First-principles data

SnCSi14 [P-42m, No. 111] | DFT (PBEsol) | minimum optical phonon frequency ω_min at the Γ point (imaginary modes negative): 71.79 1/cm
Ge2Si5C5 [P3m1, No. 156], at 1 GPa | SCAN | density of electronic states g(E) within roughly 0.4 eV on either side of the Fermi level: 0.202 states/eV per atom
InAlO3 [Cm] | DFT (PBEsol) | lattice parameter along the a axis: 12.06 angstrom | unit-cell edge length b: 3.141 angstrom | lattice constant c: 5.920 angstrom | crystal density: 5.655 g cm⁻³ | ⟨dNN⟩: 1.901 angstrom | β angle of the conventional unit cell: 96.30 °
trigonal Te [P3121, No. 152] | PBE+D4 (remark: doubtful: the gap is so narrow that the bands may be crossed or inverted) | theoretical Eg^dir: 0.198 eV [lab value: band gap 0.33 eV (298 K)]
HfZrCrN3 [P3m1, No. 156] | r2SCAN meta-GGA | average volume per atom: 10.8 Å³/atom
RhAl [P63/mmc, No. 194] | DFT (PBEsol) (remark: doubtful) | average vF: 4.686 10⁵ m/s
CrSO6 [P4mm, No. 99] | DFT (PBEsol) | average volume per atom: 12.9 Å³/atom
Co2Ag2AlAs [P3m1, No. 156], under uniaxial strain of +4.5% in the [0001] direction | optB86b-vdW | density of electronic states g(E) within roughly 0.2 eV on either side of the Fermi level: 0.669 states/eV per atom | maximum site-projected spin moment: 0.000 μ_B | strain energy per atom: 5.300 meV/atom | uniaxial stress (tension positive): 2.552 GPa
TaSiC2 [P63mc] | DFT (PBE) | density of electronic states g(E) within roughly 0.2 eV on either side of the Fermi level: 0.367 states/eV per atom
Zr2SnPtSe8, two-dimensional crystal | HSE06 hybrid DFT | theoretical VBM–CBM gap: 0.93 eV
Ag | DFT (PBEsol) | Debye temperature from elastic constants: 237.5 K [lab value: Debye temperature 225 K (fcc, bulk value)]
WMo [Ama2, No. 40], ε_biax = +0.8% in the (010) plane | EAM (force field) | average volume per atom: 16.7 Å³/atom
P-AuBr | rev-vdW-DF2 | theoretical VBM–CBM gap: 1.39 eV
Y4Ti3SnO14 [R-3m, No. 166], shear strain of +3% between the [1-100] and [11-20] directions | r2SCAN meta-GGA (remark: doubtful) | harmonic average of the effective mass of holes over crystal directions: 0.836 m₀
NbO [Pm-3m, No. 221] | MACE-MPA-0 (machine-learned potential) | average volume per atom: 12.8 Å³/atom [lab value: volume 12.44 Å³/atom (diffraction)]
Nb2Si3C5 [P3m1, No. 156], same cell size and shape as Ti2Si3C5 | DFT (PBE) | theoretical VBM–CBM gap: 0.00 eV